VTiCN (space group No. 160) / r2SCAN+rVV10 / V/N 9.2 Å^3/atom
fluorite-type SrCl2 (space group Fm-3m), -2.4% uniaxial strain along [110] / rVV10 / V/N 28.2 Å^3/atom; vs experimental value: unstrained SrCl2 (Fm-3m): volume = 28.30 Å³/atom (diffraction)
Ir (space group No. 166) / r²SCAN / V/N 14.3 Å^3/atom; vs experimental value: Ir (Fm-3m): volume = 14.15 Å³/atom (diffraction)
TaCoRh$_2$ (space group No. 123) / r²SCAN / V/N 13.6 Å^3/atom
MgZnO$_2$ (space group No. 164), +1% axial strain in the [0001] direction / rigid-ion Morse (force field) / V/N 9.3 Å^3/atom
Sc$_2$InN$_3$ (space group No. 71) / PET-OMAD-S (machine-learned potential) / V/N 11.6 Å^3/atom
La$_2$Ag$_5$PtAl$_4$ (space group No. 65) / PET-OMat-S (machine-learned potential) / V/N 20.2 Å^3/atom
Mg$_2$NiO$_3$ (space group No. 164) / MACE-MPA-0 (machine-learned potential) / V/N 9.7 Å^3/atom
CuAg$_2$Al$_3$O$_6$ (space group No. 12) / PBEsol / V/N 10.6 Å^3/atom
L12 TiPd$_3$ (space group No. 221), biaxial ε$_∥$ = +0.75%, (111) plane / HISS / V/N 14.7 Å^3/atom; vs experimental value: unstrained TiPd3 (Pm-3m): volume = 13.94 Å³/atom (diffraction)
LaAuO$_2$ (space group No. 166) / TM / V/N 19.2 Å^3/atom
SrZnBiH (space group No. 156) / LDA+U / V/N 20.8 Å^3/atom